Computed values

Sn3Ge2 (Imm2, orthorhombic), ε_[001] = -0.5%, uniaxial | GGA-PBEsol | atomic volume: 30 Å³ per atom
CFN (Imm2, orthorhombic), under 1 GPa pressure | rVV10 | CBM effective mass: 0.79 m₀
Y3PSb2 (P-3m1, trigonal) | PET-OMAD-S (machine-learned potential) (remark: without LO-TO splitting) | highest Γ-point phonon frequency: 261 cm-1
Al3GaSe6 (Cm, monoclinic), +3% (001) biaxial strain, out-of-plane dimension fixed | DFT-LDA | CBM effective mass: 0.25 m₀
W3MoO12 (I4mm), at 6 GPa | MS2 (remark: doubtful) | hole effective mass (harmonic mean over directions): 1.584 m₀
Ir2Pd2CoNi3Si4 (Pmm2, orthorhombic) | HSE | density of electronic states g(E) within roughly 0.4 eV on either side of the Fermi level: 0.332 states/eV per atom
CdZn7S5Se3 (P3m1, trigonal) | r²SCAN | a-axis lattice constant: 3.922 Å | c lattice constant: 25.78 Å | density: 4.678 g/cc | ⟨dNN⟩: 2.370 Å
LaTa2Fe3 (P4/mmm), spins alternating (100) planes | GGA-PBEsol | magnetic moment: 0.0 μB/atom
Ni4In (Imma, orthorhombic) | HSE03 | density of electronic states g(E) within roughly 0.2 eV on either side of the Fermi level: 0.397 states/eV per atom | spin polarization near the Fermi level: -32.33 % | maximum atom-resolved spin moment: 0.912 μB
Hf2TaSe6 (R-3) | r²SCAN+D3(BJ) | formation enthalpy: -1.3 eV atom⁻¹
Cd2GeSiN4 (I-4, tetragonal) | TASK | calculated band gap: 2.2 eV
KBiSTe (Cm, monoclinic) | AK13 (remark: doubtful) | hole effective mass (harmonic mean over directions): 3.055 m₀
Cs2Hg2S3 (C2/m) | HSE | density: 5.539 g/cc | ⟨dNN⟩: 2.770 Å | a-axis lattice constant: 14.59 Å | lattice constant b: 4.312 Å | c lattice constant: 8.924 Å | β (conventional cell): 125.4 deg
Cd2AlIn3O8 (R-3m, rhombohedral) | GGA-PBEsol | formation enthalpy: -1.7 eV atom⁻¹
Hg5SnSe5Te (Pmm2, orthorhombic) | PBEsol+D3 | calculated band gap: 0.0 eV
Nb4Mo2Si3Ge (Immm, orthorhombic) | r²SCAN | atomic volume: 16 Å³ per atom
Pb2HfSnO6 (P4/mmm, tetragonal) | r²SCAN (remark: doubtful) | hole effective mass (harmonic mean over directions): 1.636 m₀
Zr2MnIr2NiAl2 (P-4m2, tetragonal) | HSE | formation enthalpy: -0.7 eV atom⁻¹
CoPtO4 (I41md, tetragonal), without spin polarization | DFT-LDA (remark: doubtful: it includes the strain energy of another functional's geometry) | energy relative to the ferromagnetically initialized state: -51.27 meV per Co atom
CoInNi4 (Pm, monoclinic) | MACE-MPA-0 (machine-learned potential) | atomic volume: 13 Å³ per atom
CaTa2O6 (C2/m, monoclinic) | GGA-PBEsol | calculated band gap: 4.1 eV [experiment: CaTa2O6 (phase not stated): band gap 4.0 eV]
Mg3BN3 (P4/mmm, tetragonal), ε_[001] = +0.5%, uniaxial | GGA-PBEsol | atomic volume: 11 Å³ per atom [experiment: unstrained Mg3BN3 (P63/mmc): volume 12.46 Å³/atom (diffraction)]
Sc5CuSe6S2 (R3m, rhombohedral), +1% (0001) biaxial strain, out-of-plane dimension fixed | HSE | calculated Eg^dir: 2.008 eV | total energy per atom referenced to zero strain: 1.930 meV atom⁻¹ | mean in-plane stress (negative in compression): 1.411 GPa
C8H4Br2O2 (C2/c, monoclinic) | SevenNet-0+D3(BJ) (machine-learned potential) | atomic volume: 13 Å³ per atom [experiment: volume 13.29 Å³/atom (200 K, diffraction)]